Simulation summary

SbSeI [P3m1]; PET-OMAD-S+D3(BJ) (machine-learned potential); volume: 30 Å³/atom; vs observed: SbSeI (Pnma): volume 31.15 Å³/atom (diffraction)
1T-SnSe₂, +3% (0001) biaxial strain, out-of-plane dimension fixed; GW (G₀W₀@HSE06); computed smallest direct gap: 1.499 eV; vs observed: unstrained SnSe2 (P-3m1): smallest direct gap 1.62 eV (optical measurement)
NaO [P63/mmc]; PBEsol; static dielectric constant: 7
BaLaNi₂Ru₂Ge₄ [C222]; MACE-MPA-0 (machine-learned potential); volume: 20 Å³/atom